Computed values

According to r²SCAN+rVV10, Y2MnBBi (space group C2) has a formation energy of -0.6 eV/atom. According to a fit to the RPA's screening (on r²SCAN's bands), GeO2 (space group I4/m) has an inverse range of the screening of 1.43 Å⁻¹. According to DFT-r2SCAN, Sc₂CrMoN₄ (space group #1) has a formation energy of -1.4 eV/atom. According to DFT-r2SCAN, ScTi3Fe4Sn4 (space group Pm) has a magnetic moment of 0.0 μB/atom. At the DFT-r2SCAN level, CrGe3 (space group Pmma) shows a largest atomic moment of 3.54 μB, a magnetisation of 0.00 T and a size of the spin polarisation at Fermi level of 0.00 %. According to r²SCAN+U, NiAu₂ZrO₄ (space group #15) has a magnetic moment of 0.0 μB/atom. At the DFT-r2SCAN level, Y₂CuTe₄ (space group #227) shows a volume of 32 Å³/atom. At the DFT-HSE06 level, MgBeSi₂N₄ (space group #82) shows a calculated least direct gap of 4.82 eV. At the r²SCAN+rVV10 level, YC (space group Cc) shows a magnetic moment of 0.0 μB/atom. According to the RPA on a second structure type (on r²SCAN's orbitals), zinc blende lithium bromide (type: rock salt) has a relative energy of the rock-salt form by the RPA of -3 meV per atom and an absolute RPA energy difference from the rock-salt form of 3 meV per atom. At the DFT-r2SCAN level, orthorhombic LaTiO3 (space group Pnma) shows a volume of 12 Å³/atom. Experimentally, it has a volume of 12.52 Å³/atom (diffraction). According to DFT-r2SCAN, Li₅Fe₄CoAs₅ (space group #85) has a bulk modulus of 51 GPa. At the DFT-r2SCAN level, Ca11B16 (space group P4/mmm) (no spin) shows a density of 1.99 g/cm³, a cohesive energy of 4.75 eV/atom and a states at Fermi level of 0.418 per eV per atom. According to DFT-r2SCAN, Li₄Ti₅Sb₂Te₅ (space group #166) has a largest atomic moment of 1.38 μB, a magnetisation of 0.00 T, a size of the spin polarisation at Fermi level of 0.00 % and a lead of parallel spins over the best other order of -29 meV per magnetic atom. According to r²SCAN+U+rVV10, NiSn₂O₅ (space group #6) (remark: the magnetic order is undecided) has a magnetic moment of 0.1 μB/atom. At the r²SCAN+rVV10 level, Ti₃Cu₃Sb₄ (space group #156) shows a density of 6.98 g/cm³, an energy above competing phases of 46 meV/atom, a cohesive energy of 4.15 eV/atom and a states at Fermi level of 0.57 per eV per atom. According to DFT-HSE06, BiTiOsO₆ (space group #146) has a calculated least direct gap of 1.88 eV, a density of 7.78 g/cm³ and an energy above competing phases of 127 meV/atom. According to r²SCAN+rVV10, WFeBi₂ (space group #8) has a formation energy of 0.1 eV/atom. According to DFT-r2SCAN, LaTa₂NbN₆ (space group #119) has a formation energy of -1.2 eV/atom. According to r²SCAN+rVV10, AuCrSnTe₅ (space group #8) has a largest atomic moment of 3.14 μB, a magnetisation of 0.00 T, a size of the spin polarisation at Fermi level of 0.00 % and a lead of parallel spins over the best other order of -39 meV per magnetic atom. According to r²SCAN+rVV10, B3N3I2 (space group Pc) has a magnetic moment of 0.0 μB/atom. At the DFT-HSE06 level, Fe4AlGeO8 (space group R3) shows a calculated band gap of 1.5 eV. At the DFT-HSE06 level, MgZr(BO₃)₂ (space group #149) shows a calculated band gap of 6.2 eV. According to DFT-r2SCAN, Gd₂MgO₄ (space group #64) has a largest atomic moment of 6.84 μB, a magnetisation of 0.00 T and a lead of parallel spins over the best other order of -5 meV per magnetic atom.